Q: What does HSE06 give for CrCu₂O₂ (P3̄m1) (remark: not the ground state; without LO-TO splitting)?
A: The ω_max(Γ) is 680 cm⁻¹.

Task: estimate the PBEsol result for trilead tetraoxide (Pb₃O₄) (Pbam) (-1.5% biaxial strain in the (100) plane) (remark: without LO-TO splitting).
Answer: ω_max(Γ) 505 cm⁻¹
Experimentally, unstrained Pb3O4 (minium, P42/mbc) has a highest zone-centre phonon of 548 cm⁻¹ (powder, 295 K, micro-Raman).

Q: What does vdW-DF2 give for GaZnRhIr (F4̄3m) (remark: without LO-TO splitting)?
A: The ω_max(Γ) is 213 cm⁻¹.

Q: What does PET-OMAD-S (machine-learned potential) give for SnPbSe₂ (P4/mmm) (+1.6% biaxial strain in the (001) plane) (remark: without LO-TO splitting)?
A: The ω_max(Γ) is 93 cm⁻¹.

Q: What does PET-MAD-S 1.6 (machine-learned potential) give for PdBaH₆ (R3̄m) (remark: without LO-TO splitting)?
A: The ω_max(Γ) is 2121 cm⁻¹.

Task: estimate the PBEsol result for InNaK₂Br₄ (P2/m) (remark: without LO-TO splitting).
Answer: ω_max(Γ) 145 cm⁻¹

Q: What does PBEsol give for MgCN2 (P63/mmc) (+2.25% shear strain between [1-100] and [0001]) (remark: without LO-TO splitting)?
A: The ω_max(Γ) is 2256 cm⁻¹.

Task: estimate the PBEsol result for AgTiMg₄ (P4/mmm) (remark: without LO-TO splitting).
Answer: ω_max(Γ) 263 cm⁻¹

Task: estimate the PET-OMat-S+D3(BJ) (machine-learned potential) result for hafnium(IV) sulfide (HfS₂) (R3̄m) (at 1.5 GPa) (remark: without LO-TO splitting).
Answer: ω_max(Γ) 338 cm⁻¹
As measured, HfS2 (P-3m1) at ambient pressure has a highest zone-centre phonon of 336 cm⁻¹ (single crystal, Raman scattering).

Task: estimate the r2SCAN result for Y₂N (R3̄m) (remark: without LO-TO splitting).
Answer: ω_max(Γ) 375 cm⁻¹

Q: What does PET-OMat-S (machine-learned potential) give for AuGeAs₂ (C2/m) (-0.75% biaxial strain in the (010) plane) (remark: without LO-TO splitting)?
A: The ω_max(Γ) is 223 cm⁻¹.

Task: estimate the PET-OMat-S+D3(BJ) (machine-learned potential) result for TeBr3 (Cm) (at 0.5 GPa) (remark: without LO-TO splitting).
Answer: ω_max(Γ) 223 cm⁻¹